DFT results

1. ZnCd₂SSe₂ in Cm, No. 8, Cu substitutional on Zn (next to 1 S and 3 Se), doped with 16.7% copper: HSE06 hybrid DFT computed width of the largest electronic gap close to EF 0.996 eV, net spin magnetization integrated over the cell 1 μ_B, maximum spin magnetic moment on a single atom 0.389 μ_B
2. iron selenide in P4/nmm, No. 129, two-dimensional (2D) nanosheet, 1 monolayer: DFT-LDA (remark: doubtful: it includes the strain energy of another functional's geometry) formation energy per atom -0.29 eV per atom
3. (100) manganese arsenide surface in Pnma, No. 62, 8.1-Å-thick slab: DFT (PBEsol) density of states within about 0.2 eV of the Fermi energy 0.643 states/eV per atom, electron spin polarization in an energy window around EF -19.53 %, maximum spin magnetic moment on a single atom 3.094 μ_B
4. Li2TiF6 in P42/mnm, (001) surface, 18.1 Å film: DFT (PBE) ionization potential 8.38 eV
5. (010) NbTaAsP surface in Imm2, No. 44, 3.4-Å-thick slab: MACE-MPA-0 (machine-learned potential) γ_surf 1.76 J/m²
6. SiO2 in Pna21, (100) surface, 5.1 Å film: RPBE computed energy gap 5.76 eV; vs measured: bulk SiO2 (phase not stated): band gap = 9.0 eV (300 K)
7. zinc-blende InP in F-43m, (110) surface, 16.6 Å film: HSE06@PBE computed energy gap 1.68 eV; vs measured: bulk InP (cubic (-43m), F-43m): band gap = 1.35 eV
8. (100) GeSi₂C₂Sn surface in I4̄m2, No. 119, 6.9-Å-thick slab: r2SCAN meta-GGA γ_surf 1.42 J/m²
9. BiSbSe₃ in R3m, No. 160, two-dimensional (2D) nanosheet, 3-layer: r²SCAN+D3(BJ) (remark: doubtful) ionization potential 5.44 eV
10. WC-type molybdenum monocarbide, Fe substitutional on Mo, doped with 25% iron: DFT (PBE) density of states within about 0.4 eV of the Fermi energy 0.295 states/eV per atom
11. NbTiSi₄ in Amm2, No. 38: DFT (PBE) computed energy gap 0.00 eV
12. NaCl-type rubidium hydride: DFT-LDA average volume per atom 24.4 Å3/atom; vs measured: volume = 27.35 Å³/atom (298 K, diffraction)